{"formula": "CdMoTa2", "sg": "Fm-3m", "xc": "GGA-PBE", "remark": "without LO-TO splitting", "top optical phonon [cm-1]": 187}
{"formula": "In2NP", "sg": "P3m1", "case": "(10-10) plane strained biaxially by -0.8%", "xc": "PET-OMat-S (machine-learned potential)", "energy relative to the unstrained cell [meV/atom]": 1.239, "mean in-plane stress, positive in tension [GPa]": -1.156}
{"formula": "C5Si4Sn", "sg": "R3m", "case": "(11-20) plane strained biaxially by +3.6%", "xc": "GFN1-xTB (tight binding)", "remark": "doubtful", "mean electron mass [m_e]": 0.76}
{"formula": "Si2SrY2", "sg": "P4mm", "case": "-2% [001] uniaxial strain", "xc": "GGA-PBEsol", "calculated band gap [eV]": 0.0}
{"formula": "CZr3", "sg": "R-3c", "case": "in the Zr3O lattice", "xc": "GGA-PBEsol", "density of states at the Fermi level [states/eV per atom]": 0.856}
{"formula": "AlB3N2P2", "sg": "Pmm2", "xc": "PBE+D3(BJ)", "volume [Å³/atom]": 13}
{"formula": "Co2FeSi", "sg": "Fm-3m", "expt.": "ordered moment = 2.6 μB (L2_1 full Heusler, for Fe, 300 K, XMCD at L2)", "xc": "LDA", "mean Fermi velocity [10⁵ m/s]": 2.103, "largest spin moment on one atom [μB]": 2.522}
{"formula": "Co3Pd2", "sg": "R-3m", "xc": "EAM (force field)", "remark": "without LO-TO splitting", "top optical phonon [cm-1]": 276}
{"formula": "Bi3GeSbSe7", "sg": "P3m1", "xc": "LDA", "remark": "doubtful: the gap is so narrow that the bands may be crossed or inverted", "calculated smallest direct gap [eV]": 0.133}
{"formula": "Ge5S2Se3", "sg": "C2/m", "xc": "r²SCAN", "lattice constant a [Å]": 12.97, "lattice constant b [Å]": 3.912, "lattice constant c [Å]": 9.560, "density [g/cm³]": 5.225, "mean distance to the nearest neighbour [Å]": 2.725, "β of the conventional cell [°]": 119.5}
{"formula": "Al2GaInO6", "sg": "P-3m1", "xc": "GGA-PBEsol", "elastic constant C13 [GPa]": 124.1, "elastic constant C33 [GPa]": 324.0, "elastic constant C44 [GPa]": 117.6, "Poisson's ratio (Hill average)": 0.297, "longitudinal speed of sound in a polycrystal [km/s]": 7.751, "transverse speed of sound in a polycrystal [km/s]": 4.163}
{"formula": "Mo5N8Ti3", "sg": "Pmm2", "case": "+1.5% [001] uniaxial strain", "xc": "PET-MAD-S 1.6 (machine-learned potential)", "volume [Å³/atom]": 10}
{"formula": "FeMn2Si", "sg": "Fm-3m", "xc": "r²SCAN", "remark": "not the ground state; doubtful", "volume [Å³/atom]": 12}
{"formula": "wurtzite zinc telluride", "expt.": "volume = 27.59 Å³/atom (diffraction)", "xc": "RPBE+U", "volume [Å³/atom]": 30}
{"formula": "N2NbZr", "sg": "P-6m2", "case": "(0001) plane strained biaxially by -3%", "xc": "LDA", "calculated band gap [eV]": 0.0}
{"formula": "NbTaW2", "sg": "F-43m", "xc": "SevenNet-0 (machine-learned potential)", "remark": "without LO-TO splitting", "top optical phonon [cm-1]": 162}